We ran PET-OMAD-S (machine-learned potential) on MoGe (space group P4/nmm) and found that its Hill shear modulus is 112.2 GPa, its polycrystalline Young's modulus (Hill) is 280.7 GPa, its elastic tensor component C11 is 275.9 GPa, its elastic tensor component C12 is 166.7 GPa, its elastic tensor component C13 is 127.1 GPa and its elastic tensor component C33 is 293.9 GPa.
We ran DFT (r2SCAN) on SrAuSb (space group P-6m2) and found that its minimum optical phonon frequency ω_min at the Γ point (imaginary modes negative) is 35.87 cm-1.
When RhPt2Sn (space group P4/mmm) is calculated with MACE-MPA-0 (machine-learned potential), the minimum optical phonon frequency ω_min at the Γ point (imaginary modes negative) is 83.12 cm-1.
When CsCl-type rubidium iodide (space group Pm-3m) is calculated with DFT (r2SCAN), the energy relative to the rock-salt phase is 27.53 meV/atom.
We ran hybrid DFT (HSE06) on Ba3Si5 (space group P-62m) and found that its elastic tensor component C33 is 77.43 GPa, its elastic tensor component C44 is 32.16 GPa, its Hill-averaged Poisson ratio is 0.194, its longitudinal acoustic velocity (polycrystalline average) is 4.660 km s⁻¹, its transverse sound velocity vt of the polycrystalline aggregate is 2.872 km s⁻¹ and its Debye temperature ΘD from the average sound velocity is 309.4 K.
We ran DFT (r2SCAN) on silver aluminum oxide (space group P3m1) and found that its D_calc is 6.481 g/cm3, its mean nearest-neighbour distance is 1.975 Å, its lattice parameter a is 2.865 Å, its c lattice constant is 6.015 Å and its first-shell ⟨d⟩ at the O site is 2.125 Å.
When Hg3STe2 (space group Cmc2_1) is calculated with DFT (PBEsol), the atomic volume is 31.1 Å^3/atom.
When TiZr2S3Se3 (space group P3m1) is calculated with GW (G₀W₀@r2SCAN), the calculated Eg (direct) is 1.255 eV.
We ran M06-2X on magnesium acetylide (space group P4_2/mnm) (+0.5% biaxial strain in the (001) plane) and found that its calculated Eg (direct) is 6.762 eV.
When ZrSc7Bi4 (space group I-42m) is calculated with PET-OMat-S (machine-learned potential), the elastic tensor component C44 is 19.82 GPa, the Hill-averaged Poisson ratio is 0.317, the longitudinal acoustic velocity (polycrystalline average) is 3.859 km s⁻¹, the transverse sound velocity vt of the polycrystalline aggregate is 1.998 km s⁻¹ and the Debye temperature ΘD from the average sound velocity is 228.0 K.
We ran DFT-LDA on B2 NiAl (space group Pm-3m) and found that its atomic volume is 11.4 Å^3/atom. In experiments on NiAl (Pm-3m), the volume is 11.96 Å³/atom (diffraction).
We ran CAM-B3LYP on cadmium selenate (space group Pmn2_1) (on the lattice of MgSeO4) and found that its calculated Eg (direct) is 7.482 eV.
We ran PET-OMat-S (machine-learned potential) on ordered Cd0.25Hg0.75Te (space group I-42m) and found that its atomic volume is 36.9 Å^3/atom.
We ran PET-OMAD-S+D3(BJ) (machine-learned potential) on LaYW2N6 (space group Amm2) and found that its Debye temperature ΘD from the average sound velocity is 370.7 K.
When Hf2NbTe6 (space group P-31m) is calculated with vdW-DF3-opt2, the DOS near EF (about ±0.4 eV) is 0.547 states/eV per atom and the alloy formation enthalpy from the P-3m1 parent compounds HfTe2 and NbTe2 is 27.07 meV/atom.
We ran PBEsol+DMFT on Mg8Ir2MnCu (space group P422) (remark: not the ground state) and found that its largest screened d-shell local moment in the paramagnetic phase is 3.487 Bohr magnetons and its maximum equal-time d-shell moment is 3.590 Bohr magnetons.
When Na2LiTl2Br5 (space group C2/m) is calculated with DFT (PBEsol), the formation enthalpy is -1.32 eV per atom.
We ran DFT (PBEsol) on Ga3N2As (space group P3m1) (+1% biaxial strain in the (10-10) plane) (remark: without LO-TO splitting) and found that its highest phonon wavenumber at q = 0 (without LO–TO splitting) is 621 cm-1.
We ran DFT (PBEsol) on BaCuSi (space group P-6m2) and found that its phonon resistivity ρph perpendicular to c at T = 300 K is 25.54 μΩ-cm, its c-axis electron-phonon resistivity at 300 K is 264.4 μΩ-cm, its total EPC strength λ is 0.533 and its electron mean free path at 300 K is 5.016 nm.
When HgPbSe2 (space group P-4m2) (+2% biaxial strain in the (110) plane) is calculated with hybrid DFT (HSE06), the lattice parameter a is 4.539 Å, the c lattice constant is 6.755 Å, the D_calc is 6.760 g/cm3, the mean nearest-neighbour distance is 2.771 Å, the min. Se–1NN distance is 2.707 Å and the maximum distance from Se to its first-shell neighbors is 2.961 Å.
When Li2MgCdBiSb (space group Pmm2) is calculated with r2SCAN+SOC, the atomic volume is 25.4 Å^3/atom.
We ran PET-OMat-S (machine-learned potential) on ordered LaAs0.5Sb0.5 (space group P4/mmm) and found that its elastic tensor component C44 is 19.22 GPa, its Hill-averaged Poisson ratio is 0.265, its longitudinal acoustic velocity (polycrystalline average) is 3.969 km s⁻¹, its transverse sound velocity vt of the polycrystalline aggregate is 2.243 km s⁻¹ and its Debye temperature ΘD from the average sound velocity is 232.8 K.
When Sn2GeSi5 (space group P-42m) (+1.5% uniaxial strain along [110]) is calculated with DFT (PBEsol), the atomic volume is 23.8 Å^3/atom.
When Tl4H4TeSe3 (space group P1) is calculated with r2SCAN+D3(BJ) (remark: doubtful: the cell may not be fully relaxed), the highest Γ-point phonon frequency of the simulation cell is 4338 cm-1.